Computed values

* Ca₂LaYIn₄Si₄ (#12): DFT-PBEsol volume 24 Å³ per atom
* Sc₄Bi₃Se (#65), P2/m configuration: SevenNet-0 (machine-learned potential) volume 26 Å³ per atom
* TiAsS₄ (#10): BEEF-vdW volume 22 Å³ per atom
* MgHgZnS₃ (#44): DFT-PBEsol volume 22 Å³ per atom
* IrCo₅Ni (#65), under biaxial strain of +3% in the (100) plane: DFT (r2SCAN) (remark: doubtful) volume 12 Å³ per atom
* MgAg₂SnSe₄ (#121), under biaxial strain of +1.5% in the (110) plane: PET-OMAD-S (machine-learned potential) volume 27 Å³ per atom
* Sc₂Mn₂Ga₂C (#12): DFT (r2SCAN) volume 14 Å³ per atom
* α-TeO₂ (#92), +2% axial strain in the [001] direction: DFT (r2SCAN) volume 15 Å³ per atom; vs lab value: unstrained TeO2 (P41212): volume = 14.70 Å³/atom (diffraction)
* TiIrCu₄ (#216), under biaxial strain of +1.2% in the (001) plane: DFT (r2SCAN) volume 13 Å³ per atom
* MoNbS₄ (#59): rVV10 volume 19 Å³ per atom
* LaGaN₂ (#152), -1.2% axial strain in the [0001] direction: DFT (r2SCAN) volume 15 Å³ per atom
* Fe2Pt3Ni7 (C2/m): DFT (r2SCAN) volume 12 Å³ per atom
* Hf₃Zr₃GeSi₂ (#189): PET-OMat-S (machine-learned potential) volume 20 Å³ per atom
* Ca₂CoPO₆ (#225): DFT (r2SCAN) volume 10 Å³ per atom
* MoCu₃RuNi₃ (#39): DFT (r2SCAN) volume 12 Å³ per atom
* 1T-VS₂, at p = 3 GPa: r2SCAN+D3(BJ) volume 16 Å³ per atom
* Na₂AgTlF₆ (#146): DFT (r2SCAN) volume 15 Å³ per atom
* Cs₂Zn₂BiP (#187): DFT (r2SCAN) volume 34 Å³ per atom
* Ta₂Mo₄C₃ (#8): DFT-PBEsol volume 13 Å³ per atom
* ordered HgS₀.₇₅Se₀.₂₅ (#115): N12 volume 27 Å³ per atom
* Ni5GaP (P4/mmm), -1.6% biaxial strain in the (100) plane: DFT (r2SCAN) volume 11 Å³ per atom
* C4H5IN2O (P-1), at 8 GPa: r2SCAN+D3(BJ) volume 9 Å³ per atom; vs lab value: C4H5IN2O (P-1) at ambient pressure: volume = 12.42 Å³/atom (296 K, diffraction)
* BaAg₂Pd (#63), under biaxial strain of -0.8% in the (100) plane: SG4 volume 24 Å³ per atom
* Ca₂BiI (#156): DFT (LDA) volume 37 Å³ per atom
* InGeS₃ (#12): rev-vdW-DF2 volume 23 Å³ per atom
* Pb₂ZrO₂Se₂ (#139), +1% axial strain in the [110] direction: r2SCAN+SOC volume 21 Å³ per atom
* Co₂PdFe₄ (#107): MACE-MPA-0 (machine-learned potential) volume 12 Å³ per atom
* YCo₂NiGa₄ (#166), -1.5% axial strain in the [0001] direction: hybrid DFT (HSE06) volume 15 Å³ per atom
* MoIrCu2Al2 (Fmm2): DFT (r2SCAN) volume 14 Å³ per atom
* AgNCO (#63): r2SCAN+D3(BJ) volume 14 Å³ per atom
* TiIrCuAl5 (P3m1): TM volume 15 Å³ per atom
* MgFeCl₆ (#148), magnetic moments reversed on every other (101̄1) plane: DFT-PBEsol volume 20 Å³ per atom